First-principles data

According to HSE06 hybrid DFT, a substitutional Sb impurity at the Si site (SbSi) (site 1 of 2) in GeSi3O8 (No. 65) (substitution level 1/6) has a computed largest gap near E_F of 3.093 eV and a computed energy of the lowest unoccupied state relative to the highest occupied state of 0.000 eV.

According to DFT-LDA, MgTiO3 (P4mm) has a computed VBM–CBM gap of 2.85 eV. Experiment gives MgTiO3 (geikielite, R-3) a band gap of 3.7 eV.

At the HSE06 hybrid DFT level, Yb2SO (No. 123) (remark: 4f levels left out) shows a computed VBM–CBM gap of 3.21 eV.

At the DFT (PBE) level, a (010)-oriented surface of TaLaO4 (No. 36) (22.5 Å thin film) shows a VBM depth below vacuum of 6.11 eV.

According to SCC-DFTB (tight binding), a (001)-oriented surface of Ag (12.0 Å thin film) has a surface energy σ of 1.21 J/m2. Measurements on Ag (Fm-3m) find a mean surface energy of 1.1 J/m² (solid-vapour, at the melting point).

At the PBE+D3(BJ) level, a freestanding sheet of MoWS4 (No. 8) (thickness of 2 layers) (remark: doubtful) shows a conduction-band effective mass of 0.75 m0.

According to RPBE, a (111)-oriented surface of Pd (15.7 Å thin film) has an E_vac − E_F of 4.88 eV. When it is measured, the work function is 5.67 eV ((111) face, from a review of measurements).

According to DFT (PBE), a (100)-oriented surface of BiCdS2Br (No. 12) (13.3 Å thin film) has a VBM depth below vacuum of 5.10 eV.

According to PET-OMAD-S (machine-learned potential), TiNbSi4 (F222) has a bulk modulus B of 149 GPa.

At the r2SCAN meta-GGA level, a (110)-oriented surface of rock salt LiCl (No. 225) (3.6 Å thin film) shows a mean nearest-neighbour distance of 2.308 Å, a vertical distance between the film's topmost and bottommost nuclei of 1.930 Å and a smallest interatomic separation of 2.308 Å.

According to r2SCAN meta-GGA, a substitutional Ge impurity at the C site (GeC) in ZrHfC2 (No. 166) (substitution level 1/32) has an energy of substitution of 3.13 eV.

According to vdW-DF, a (110)-oriented surface of SnHfS4 (No. 74) (5.1 Å thin film) has a computed direct gap E_g,dir of 1.236 eV.

At the SevenNet-l3i5 (machine-learned potential) level, the neutral B vacancy (VB) in wurtzite BN (N-rich case, periodic cell with 36 atoms) shows an E_f of 5.43 eV.

At the DFT (PBE) level, InAl (No. 123) shows a bulk modulus B of 47 GPa.

According to PET-OMAD-S (machine-learned potential), a neutral Si-on-C antisite (next to 4 Si) in WSiC2 (P3m1) (32-atom cell, from the pure elements) has an E_f of 2.82 eV.

According to DFT (PBEsol), PtAu (No. 123) has a cell volume per atom of 16.1 A^3/atom.

At the r2SCAN meta-GGA level, a freestanding sheet of LiNH2O3 (No. 14) (thickness of 2 layers) (remark: doubtful) shows a m_h* (harmonic average over directions) of 3.731 m0.

According to PET-MAD-S 1.6 (machine-learned potential), W3GeSi5 (No. 8) has a bulk modulus B of 197 GPa.

At the HSE06@PBE level, SnZnMgO4 (No. 74) shows a computed VBM–CBM gap of 2.62 eV.

According to r2SCAN meta-GGA, the neutral As vacancy (VAs) in SbAs (No. 160) (32-atom supercell) has a N(E) within ~0.4 eV of E_F of 0.263 states/eV per atom.

According to DFT (PBE), WMoZnCdO8 (No. 3) (remark: doubtful: it includes the strain energy of another functional's geometry) has a ΔE_mix vs. P2 CdZnW2O8 and P2 CdZnMo2O8 of 3.257 meV/atom.

At the r2SCAN meta-GGA level, the neutral F vacancy (VF) in AgHF2 (No. 166) (52-atom supercell) shows a computed largest gap near E_F of 1.223 eV and a computed energy of the lowest unoccupied state relative to the highest occupied state of 0.357 eV.

At the DFT-LDA level, LaYTe6 (Amm2) shows a cell volume per atom of 30.0 A^3/atom.

According to MACE-MPA-0 (machine-learned potential), the (010) surface of Nb2WMo2 (Fmm2) (4.6 Å film) has a surface energy σ of 2.42 J/m2.

According to DFT (PBE), a substitutional Cu impurity at the Co site (CuCo) in CoPtO2 (No. 166) (x_Cu = 25%) (remark: doubtful) has a M_tot per cell of 1.673 μ_B.

At the PET-OMAD-S (machine-learned potential) level, neutral Ge on the Si site (GeSi) (site 2 of 5) in Ge3Si5 (No. 8) (Si-rich case, periodic cell with 32 atoms) shows an E_f of -0.02 eV.

At the vdW-DF-C09 level, a (111)-oriented surface of Rh (4.4 Å thin film) shows a surface energy σ of 2.78 J/m2.

At the DFT (PBE) level, Ti (No. 63) shows a N(E) within ~0.4 eV of E_F of 1.256 states/eV per atom, a directionally averaged bare plasma frequency of 3.841 eV and a (ρλ)_avg over directions of 11.55 10⁻¹⁶ Ω m². Experimentally, Ti (P63/mmc) has a plasma energy of 2.52 eV (Drude fit by eye to infrared optical constants).

At the DFT (PBE) level, a (111) thin film of Ni3Pt (thickness of about 8 Å, with substitution of the outermost Pt by Mn) shows a total magnetic moment per atom of 1.02 μB/atom.

According to MACE-MPA-0 (machine-learned potential), Sn8AuPd (No. 21) has a bulk modulus B of 52 GPa.

At the DFT (PBEsol) level, Cd4ZnSe5 (I-4m2) (remark: doubtful) shows a mean high-frequency relative permittivity of 8.690 and a zero-frequency electronic refractive index (directional average) of 2.948.

According to DFT (PBE), a (110)-oriented surface of TaVC2 (No. 123) (8.7 Å thin film) has a N(E) within ~0.2 eV of E_F of 0.572 states/eV per atom.